Formula; Space group; System; Theory; Remark; Result; measured
magnesium telluride (MgTe); No. 216; (001) biaxial strain, ε = +1.6%; DD-RSH-CAM; -; calculated band gap 3.49 eV; unstrained MgTe (F-43m): band gap 3.67 eV (2 K)
Pb3SiGe4; No. 38; -; HSE06 hybrid DFT; doubtful: it includes the strain energy of another functional's geometry; energy of formation 0.29 eV per atom; -
Mg2GeS4; No. 121; -; MACE-MPA-0 (machine-learned potential); -; energy of formation -0.95 eV per atom; -
Ag2NaLiZn2Se4; No. 21; -; r2SCAN meta-GGA; -; hole mass (harmonic mean over directions) 0.769 m_e; -
lithium beryllium arsenide (LiBeAs); No. 186; -; r2SCAN meta-GGA; -; energy of formation -0.57 eV per atom; -
K2AgSbO4; No. 82; +2% biaxial strain parallel to (001), zero out-of-plane strain; r2SCAN meta-GGA; -; "mean distance to the nearest neighbour 2.185 Å; shortest distance from Sb to its first shell of neighbours 1.895 Å; longest distance from Sb to its first shell of neighbours 1.895 Å"; -
tantalum niobium cobalt silicide (TaNbCo2Si2); No. 115; -; DFT (PBEsol); -; "elastic constant C33 369.3 GPa; elastic constant C44 117.6 GPa; Poisson's ratio (Hill average) 0.269; longitudinal speed of sound in a polycrystal 6.567 km/s; transverse speed of sound in a polycrystal 3.694 km/s; elastic Debye temperature 502.6 K"; -
Pb2Cd2S3Se; No. 166; +3.6% [1-100]/[0001] shear strain; DFT (PBEsol); -; lowest optical phonon at the zone centre (negative if imaginary) 44.75 cm⁻¹; -
tin lead silicide (Sn8PbSi); No. 82; -; r2SCAN meta-GGA; -; "density 5.769 g/cm³; mean distance to the nearest neighbour 2.741 Å; lattice constant a 10.25 Å; lattice constant c 6.494 Å; mean distance from the Pb site to its 4 nearest neighbours 2.895 Å"; -
scandium aluminum nitride (ScAlN2); No. 123; +1.6% biaxial strain parallel to (001), zero out-of-plane strain; r2SCAN meta-GGA; -; calculated smallest direct gap 1.202 eV; -
HfTh2O3I6; Cm; -; MACE-MPA-0+D3(BJ) (machine-learned potential); -; volume 26.8 Å³ per atom; -
zinc-blende ZnS; -; ε_[001] = -2%, uniaxial; DFT (PBEsol); -; static permittivity 8.9; unstrained ZnS (sphalerite, F-43m): static permittivity 8.3 (mineral)
SrPdCu4; P-6m2; -; HSE06 hybrid DFT; -; "elastic constant C33 155.2 GPa; elastic constant C44 36.08 GPa; Poisson's ratio (Hill average) 0.319; longitudinal speed of sound in a polycrystal 4.143 km/s; transverse speed of sound in a polycrystal 2.135 km/s; elastic Debye temperature 277.7 K"; -
Zr3CuZn2; P4/mmm; -; r2SCAN meta-GGA; -; lowest optical phonon at the zone centre (negative if imaginary) 93.48 cm⁻¹; -
CuSbS; No. 31; -; MACE-MPA-0 (machine-learned potential); -; volume 19.7 Å³ per atom; -
Ba-Ag-Au-Zn compound BaAg2AuZn; No. 107; -; PET-MAD-S 1.6 (machine-learned potential); -; "shear modulus (Hill average) 14.57 GPa; Young's modulus (Hill average) 40.24 GPa; elastic constant C11 77.30 GPa; elastic constant C12 35.23 GPa; elastic constant C13 52.58 GPa; elastic constant C33 71.96 GPa"; -